Calculations on Fe5Ga3Ge2 (P21) with r²SCAN yield a volume per atom of 13.0 A^3/atom.

Calculations on BaSrMgWO6 (F-43m) with r²SCAN yield a volume per atom of 12.9 A^3/atom.

Calculations on NaGaO2 (Pna21) with r²SCAN yield a volume per atom of 13.1 A^3/atom. Measurements on it find a volume of 13.12 Å³/atom (diffraction).

With r²SCAN, we obtain for CaCr2O4 (Pnma) a volume per atom of 10.2 A^3/atom. In experiments on CaCr2O4 (Pnma), the volume is 10.23 Å³/atom (diffraction).

With r²SCAN, we obtain for Ag2GaBS4 (I-4) a volume per atom of 18.8 A^3/atom.

With r2SCAN+rVV10, we obtain for Hf2In (I4/mcm) a volume per atom of 22.0 A^3/atom.

Calculations on Sr4BiRuV6O22 (P1) with r²SCAN yield a volume per atom of 13.8 A^3/atom.

With r2SCAN+rVV10, we obtain for MgZr3 (Pm-3m) a volume per atom of 22.2 A^3/atom.

With r2SCAN+D4, we obtain for TbBi2O4Cl (P4/mmm) a volume per atom of 16.6 A^3/atom. In experiments on it, the volume is 16.63 Å³/atom (diffraction).

Calculations on LiTl2NbS4 (Fddd) with r2SCAN+rVV10 yield a volume per atom of 26.5 A^3/atom.

Calculations on CuFeO3 (R-3) with r2SCAN+U+rVV10 yield a volume per atom of 9.7 A^3/atom.

With r2SCAN+rVV10, we obtain for hexagonal antiperovskite Ba3BiN a volume per atom of 33.5 A^3/atom.

With r²SCAN, we obtain for Cs2GeTe4 (Pnma) a volume per atom of 41.6 A^3/atom.

With HSE06, we obtain for La2Hf2O7 (Cmc21) a volume per atom of 14.6 A^3/atom.

With r²SCAN, we obtain for GaCrO3 (R-3) a volume per atom of 9.7 A^3/atom.

Calculations on Ag2BeSnTe4 (I-42m) with r2SCAN+rVV10 yield a volume per atom of 29.8 A^3/atom.